Simulation summary

## CoNi (space group R-3m)
optB86b-vdW results
heat of formation: 0.01 eV per atom

## Pd<sub>2</sub>AuTl (space group P4<sub>2</sub>/mmc), at p = 6 GPa
MACE-MPA-0 (machine-learned potential) results
cell volume per atom: 17.1 A^3/atom

## V<sub>2</sub>Mo<sub>2</sub>O<sub>7</sub> (space group C2/m)
DFT-r2SCAN results
mass density: 4.974 g/cm^3
⟨d<sub>NN</sub>⟩: 1.924 Å
a: 5.907 Å
b-axis length: 8.632 Å
c lattice constant: 5.426 Å
angle β between the conventional lattice vectors a and c: 101.6 degrees

## CaGaP<sub>2</sub>O<sub>8</sub> (space group C2/m)
MACE-MPA-0 (machine-learned potential) results
K<sub>0</sub>: 64 GPa

## CaCrO<sub>2</sub> (space group P4/mmm)
optB88-vdW results
remark: not the ground state
density of electronic states g(E) within roughly 0.2 eV on either side of the Fermi level: 0.589 states/eV per atom
Fermi velocity averaged over the Fermi surface: 2.430 10⁵ m/s
largest local spin magnetic moment μ<sub>spin</sub>: 2.680 μ_B

## HfSn<sub>4</sub>S<sub>4</sub>Se<sub>6</sub> (space group P3m1)
PET-OMat-S+D3(BJ) (machine-learned potential) results
heat of formation: -0.65 eV per atom

## NbVNi12In2 (space group I4/mmm)
DFT-PBEsol results
density of electronic states g(E) within roughly 0.4 eV on either side of the Fermi level: 0.573 states/eV per atom

## Ta<sub>7</sub>In (space group Cmmm), at p = 3 GPa
DFT-PBEsol results
cell volume per atom: 17.8 A^3/atom

## Ti4MoWSe2Te10 (space group Cm), -1% uniaxial strain along [010]
rVV10 results
density of electronic states g(E) within roughly 0.4 eV on either side of the Fermi level: 0.804 states/eV per atom
energy relative to the unstrained structure: 0.508 meV/atom
σ (uniaxial, tension positive): -0.701 GPa

## bcc iron, +3% equibiaxial strain in (110)
LDA (VWN) results
density of electronic states g(E) within roughly 0.2 eV on either side of the Fermi level: 0.983 states/eV per atom
Fermi velocity averaged over the Fermi surface: 4.025 10⁵ m/s
near-E<sub>F</sub> spin polarization: 41.49 %
largest local spin magnetic moment μ<sub>spin</sub>: 2.146 μ_B
experiment: unstrained Fe (bcc, Im-3m): ordered moment 2.22 μB (for Fe, polarised neutron diffraction)

## Ta2Mo4C3 (space group C2/m), -0.8% biaxial strain in the (001) plane
DFT-r2SCAN results
a: 10.79 Å
b-axis length: 3.046 Å
c lattice constant: 7.180 Å
mass density: 11.25 g/cm^3
⟨d<sub>NN</sub>⟩: 2.124 Å
min. C–1NN distance: 2.106 Å

## foordite tin niobate
PBE0 results
calculated minimum direct band gap: 3.322 eV

## Gd<sub>3</sub>Pd<sub>6</sub>In<sub>2</sub>Sn<sub>3</sub> (space group Pmmn)
PBE+U results
largest local spin magnetic moment μ<sub>spin</sub>: 6.950 μ_B

## Tl<sub>2</sub>PBi (space group I-42d)
DFT-PBEsol results
heat of formation: 0.22 eV per atom

## Ba<sub>2</sub>SrAu<sub>3</sub>In<sub>9</sub> (space group Fmm2)
r2SCAN+D3(BJ) results
calculated band gap: 0.00 eV

## Mn<sub>3</sub>NP (space group Cmcm), FM spin arrangement
DFT-PBEsol results
cell volume per atom: 10.0 A^3/atom

## MgHf3Pt2 (space group P4/mmm)
MS2 results
density of electronic states g(E) within roughly 0.2 eV on either side of the Fermi level: 0.772 states/eV per atom

## Zn<sub>6</sub>S<sub>2</sub>SeTe<sub>3</sub> (space group P3m1)
DFT-HSE06 results
calculated minimum direct band gap: 1.288 eV

## C<sub>16</sub>H<sub>10</sub>CdN<sub>4</sub>S<sub>4</sub> (space group C2)
r2SCAN+D3(BJ) results
remark: doubtful
CBM effective mass: 2.26 m₀

## MgZn3Po4 (space group P-43m)
HISS results
cell volume per atom: 32.7 A^3/atom

## Rh6PdCu (space group C2)
PET-OMAD-S (machine-learned potential) results
heat of formation: 0.06 eV per atom

## CrSn<sub>2</sub> (space group P6<sub>2</sub>22), +1.5% biaxial (0001) strain at constant perpendicular cell length
DFT-r2SCAN results
total magnetic moment per atom: 1.32 μB/atom

## BaPb5 (space group P6/mmm)
MACE-MPA-0 (machine-learned potential) results
heat of formation: -0.22 eV per atom

## Sr<sub>2</sub>ErPt<sub>4</sub>Al<sub>3</sub> (space group P-4m2)
PET-OMat-S (machine-learned potential) results
cell volume per atom: 21.6 A^3/atom

## Ir<sub>2</sub>ZnGa (space group Fm-3m)
vdW-DF-cx results
cell volume per atom: 13.8 A^3/atom

## CoNi<sub>2</sub>Cu<sub>3</sub>Al<sub>6</sub> (space group Pm)
PET-OMat-S (machine-learned potential) results
G<sub>VRH</sub>: 58.77 GPa
Young's modulus (Voigt–Reuss–Hill average): 154.5 GPa
Poisson's ratio ν<sub>H</sub> in the Hill approximation: 0.315
polycrystalline P-wave velocity: 6.093 km/s
transverse wave speed c<sub>T</sub> in a polycrystalline solid: 3.170 km/s
θ<sub>D</sub> from elastic constants: 454.9 K

## ordered In<sub>0.625</sub>Al<sub>0.125</sub>Ga<sub>0.25</sub>P<sub>0.125</sub>As<sub>0.875</sub> (space group Pm), -4.5% biaxial (100) strain at constant perpendicular cell length
DFT-HSE06 results
calculated band gap: 1.16 eV

## RuNiPtGa (space group F-43m)
SOGGA results
density of electronic states g(E) within roughly 0.2 eV on either side of the Fermi level: 1.437 states/eV per atom
Fermi velocity averaged over the Fermi surface: 1.685 10⁵ m/s

## L12 Fe<sub>3</sub>Ga, uniaxial strain ε = +0.75% along [111]
DFT-PBEsol results
a: 3.604 Å
mass density: 8.419 g/cm^3
⟨d<sub>NN</sub>⟩: 2.541 Å
min. Ga–1NN distance: 2.541 Å
distance from Ga to its farthest first-shell neighbor: 2.556 Å
average Poisson strain: -0.151 %
experiment: unstrained Fe3Ga (Pm-3m): a = 3.701 Å (diffraction)

## Pb<sub>3</sub>Cd<sub>2</sub>Sn<sub>3</sub>S<sub>8</sub> (space group Cm)
DFT-HSE06 results
calculated band gap: 0.58 eV

## FrLiHgTe<sub>2</sub> (space group I-4m2)
WC results
CBM effective mass: 0.09 m₀

## SrSn<sub>2</sub>Se<sub>3</sub> (space group Immm)
DFT-HSE06 results
cell volume per atom: 28.6 A^3/atom